Compound, Space group, Case, Functional, Remark, Calculated band gap [eV], measured
ZrSi₂C₃, Imm2, +3% uniaxial strain along [010], r²SCAN, -, 0.50, -
LaFeF₆, Fm-3m, -1.6% biaxial strain in the (110) plane, CAM-B3LYP, -, 8.45, -
MgMoN2, P63/mmc, at 12 GPa, TM, -, 0.92, -
CsNbI₆, R-3m, -, r²SCAN+D3(BJ), -, 0.66, -
ordered BaAgAs₀.₅P₀.₅, P-6m2, -, HSE, -, 0.77, -
MgZn₂C₃N₆, C2/m, -, GW (G0W0@PBE), -, 4.25, -
ordered Lu₂CS₀.₅Se₀.₅, P-6m2, -, HSE12, doubtful, 0.66, -
P₄Se₃, Pnma, -, DD-RSH-CAM, -, 2.82, -
Ag3AuSe2, R-3m, -, HSE, -, 2.40, "Ag3AuSe2 (I4132): band gap 0.9 eV (powder, diffuse reflectance)"
Hf₄RuCo, I422, -, DFT-LDA, -, 0.00, -
SrCa2Al, P4/mmm, -, HSE12s, -, 0.00, -
Ag₂NaTa₃O₉, P-3m1, -, HSE, -, 3.60, -
Ba₂Sr₂SbBr₅, Immm, -, HSE, -, 2.14, -
MgGe₂O₅, Cmcm, -, r²SCAN, -, 3.25, -
ordered Ta₀.₅Nb₀.₅Pd, P4/mmm, -, HSE12s, -, 0.00, -
Rb₂AuCl, Cmcm, -, CAM-B3LYP, -, 3.49, -